First-principles data

With PBEsol, we obtain for chalcopyrite MgSiP₂ (in the CdSiP₂ lattice) (remark: without LO-TO splitting) a maximum zone-center phonon frequency (no LO-TO splitting) of 468 cm⁻¹.
Calculations on GeSi₃ [#10] ((010) biaxial strain, ε = -1.5%) with PBEsol (remark: without LO-TO splitting) yield a maximum zone-center phonon frequency (no LO-TO splitting) of 507 cm⁻¹. As measured, Si0.75Ge0.25 (diamond-type random alloy, Fd-3m) has a highest zone-centre phonon of 502 cm⁻¹ (film, 300 K, Raman scattering).
Calculations on ZrCdGa2 [P4/mmm] with BEEF-vdW yield a ΔHf of -0.3 eV per atom.
Calculations on Pb₂OFBr [#67] with r²SCAN yield a ΔHf of -1.7 eV per atom.
With PBEsol+D3(BJ), we obtain for CH5NO2 [Pc] (at 1 GPa) a theoretical E_gap of 4.5 eV.
With vdW-DF2, we obtain for GaAl₂NP₂ [#44] (P = 6 GPa) a volume per atom of 17 Å³ per atom.
With r²SCAN, we obtain for CoNi2Ag [R-3m] a ρ_calc of 9.556 g/cc, a mean nearest-neighbour distance of 2.484 Å, a lattice parameter a of 2.594 Å, a cell parameter along the c axis of 25.43 Å and a ⟨d⟩ from the Ag site to its 12 NNs of 2.670 Å.
With HSE06, we obtain for the Zr-Au-Ag compound Zr₂AuAg [#65] (in the Zr₂AuZn lattice) an average DOS within approximately ±0.2 eV of the Fermi level of 0.706 states/eV per atom and a mean Fermi speed of 6.476 10⁵ m/s.
Calculations on barium magnesium oxide (Ba₃MgO₄) [#221] with TASK yield a hole effective mass mh* harmonically averaged over directions of 0.934 m₀.
Calculations on VSi₄C₅ [#156] with HSE06 yield an average DOS within approximately ±0.2 eV of the Fermi level of 0.052 states/eV per atom, a spin polarisation in the vicinity of the Fermi level of 99.82 % and a maximum atom-resolved spin moment of 0.867 μ_B.
Calculations on the Hf-Ti-Li compound HfTiLi₂ [#99] with PBEsol+SOC yield an average DOS within approximately ±0.2 eV of the Fermi level of 0.738 states/eV per atom and a mean Fermi speed of 2.738 10⁵ m/s.
Calculations on magnesium silver chloride (MgAgCl₃) [#148] ((0001) biaxial strain, ε = +4.5%) with r²SCAN yield a total energy per atom referenced to zero strain of 16.54 meV per atom and an average in-plane normal stress (+ tensile, − compressive) of 2.346 GPa.
Calculations on Zn4InGaO7 [P63/mmc] (+3% uniaxial strain along [1-100]) with r²SCAN yield a low-frequency dielectric constant of 10.
With r2SCAN+D3(BJ)-ATM+SOC, we obtain for NaLi2Ag3C6 [R32] an effective mass of electrons of 0.37 m₀.
Calculations on L12 PtNi₃ [#221] with HSE06 yield a net magnetization of 0.7 Bohr magnetons per atom. Measurements on it find a saturation moment per atom of 0.415 μB (Cu3Au type, 0 K, ordered state).
Calculations on the Zr-Mo-Ru compound Zr₂MoRu [#225] with r2SCAN+rVV10+SOC yield a ΔHf of -0.3 eV per atom.
With HSE06, we obtain for SnSi₄C₅ [#44] a theoretical E_gap of 1.7 eV.
Calculations on PbLaAgSeTe₂ [#63] with r²SCAN yield an effective mass of electrons of 0.29 m₀.
Calculations on RbLi2P [R-3m] with r²SCAN yield a ΔHf of -0.7 eV per atom.
Calculations on Y₂O₂Te [#139] (uniaxial strain ε = +0.8% along [100]) with SevenNet-l3i5 (machine-learned potential) yield a volume per atom of 20 Å³ per atom.
With PET-OMat-S (machine-learned potential), we obtain for calcium iron cobalt silicide (Ca₂Fe₃CoSi₄) [#21] a VRH shear modulus G of 66.67 GPa, a Young's modulus (Voigt–Reuss–Hill average) of 163.8 GPa, a largest normal-mode wavenumber at the simulation cell's Brillouin-zone center of 402.0 cm⁻¹, a formation energy referenced to the I4/mmm phases of CaFe₂Si₂ and CaCo₂Si₂ of -5.092 meV per atom, a polycrystalline Poisson's ratio ν (Hill average) of 0.228 and a polycrystalline P-wave velocity of 6.458 km s⁻¹.
With PET-OMat-S+D3(BJ) (machine-learned potential), we obtain for Cd₄ZnS₃Se₂ [#44] a bulk modulus B of 57 GPa.
Calculations on magnesium cadmium selenide (MgCdSe₂) [#123] with PET-OMat-S (machine-learned potential) yield a softest optical mode frequency at q = 0 (negative if unstable) of 45.36 cm⁻¹.
Calculations on lanthanum lutetium vanadium oxide (LaLuV₂O₈) [#119] with optB88-vdW (remark: doubtful: it includes the strain energy of another functional's geometry) yield a ΔHf of -3.3 eV per atom.
Calculations on tungsten germanide (WGe₂) [#139] with LDA yield a softest optical mode frequency at q = 0 (negative if unstable) of 173.6 cm⁻¹.
With PBEsol, we obtain for SnSi4O9 [C2] a hole effective mass mh* harmonically averaged over directions of 2.830 m₀, a VRH shear modulus G of 65.24 GPa, a Young's modulus (Voigt–Reuss–Hill average) of 166.8 GPa, a polycrystalline Poisson's ratio ν (Hill average) of 0.278 and a polycrystalline P-wave velocity of 7.284 km s⁻¹.
With PET-OMAD-S (machine-learned potential), we obtain for B₂Al₂NP₃ [#5] a softest optical mode frequency at q = 0 (negative if unstable) of 208.3 cm⁻¹.
With rev-vdW-DF2, we obtain for titanium gallium phosphide (Ti₂GaP) [#63] (remark: doubtful: it includes the strain energy of another functional's geometry) a ΔHf of -0.8 eV per atom.
Calculations on K₂Na₂MgZn₃P₄ [#42] with DD-RSH-CAM yield a theoretical E_gap of 1.8 eV.
Calculations on the Mn-Fe-Sn compound Mn₂FeSn [#216] with HSE03 (remark: without LO-TO splitting) yield a maximum zone-center phonon frequency (no LO-TO splitting) of 197 cm⁻¹.
With HSE06, we obtain for BaAu2Sn2 [I4/mmm] (remark: without LO-TO splitting) a maximum zone-center phonon frequency (no LO-TO splitting) of 135 cm⁻¹.
Calculations on HfZrSnSe6 [R3] with vdW-DF-cx yield a volume per atom of 26 Å³ per atom.